DFT results

PBE gives CsCl-type potassium chloride a volume of 28 Å³ per atom. Experiment gives KCl (Fm-3m) a volume of 30.94 Å³/atom (diffraction).

SevenNet-l3i5+D3(BJ) (machine-learned potential) gives the (110) surface of RhTaO4 (I41md) (7.1 Å film) a surface energy of 1.4 J/m².